Calculated properties

Cd2GaPN4 (Pmn21) | LDA | calculated band-gap energy: 0.8 eV
HfVN2 (P-6) | r²SCAN | calculated band-gap energy: 0.0 eV
LaNaS2 (R3m) | HSE06 | calculated band-gap energy: 3.4 eV
Cd3Hg2Se5 (I-4m2), -1% uniaxial strain along [100] | PBEsol | calculated band-gap energy: 0.0 eV
tetragonal CaY₃ (P4/mmm) | PBEsol | calculated band-gap energy: 0.0 eV
tetragonal HfAg₂ (P4/nmm), 2.5 GPa | r²SCAN | calculated band-gap energy: 0.0 eV
tetragonal SrHfO₃ (I4/mcm) | HSE06 | calculated band-gap energy: 5.7 eV; vs experiment: SrHfO3 (cubic perovskite, Pm-3m): band gap 6.1 eV
rhombohedral Mo₂Cr₃Fe (R3̄m), 4 GPa | HSE06 | calculated band-gap energy: 0.0 eV
orthorhombic TiZr₂Pt (Ama2) | r²SCAN | calculated band-gap energy: 0.0 eV
Cs3AuI2 (I4/mmm) | DSH | calculated band-gap energy: 4.5 eV
orthorhombic ZnTiO₃ (Cmc2₁) | HISS | calculated band-gap energy: 4.8 eV; vs experiment: ZnTiO3 (R-3): band gap 3.1 eV
rhombohedral Ga (R3̄m), 1 GPa | LDA | calculated band-gap energy: 0.0 eV; vs experiment: Ga (Cmce) at ambient pressure: band gap 0 eV (a metal, no gap)
rhombohedral Sr₂AsCl (R3̄m), ε_biax = +3% in the (0001) plane, all other strains zero | HSE06 | calculated band-gap energy: 2.0 eV
orthorhombic TiGeO₄ (Cmmm), [001] axis strained uniaxially by -0.75% | DSH | calculated band-gap energy: 3.8 eV
rhombohedral Bi₃GaSe₆ (R3m), using the Bi₃InSe₆ cell parameters | r2SCAN+D3(BJ) | calculated band-gap energy: 0.6 eV
hexagonal Sc3In (P63/mmc) | MVS | calculated band-gap energy: 0.0 eV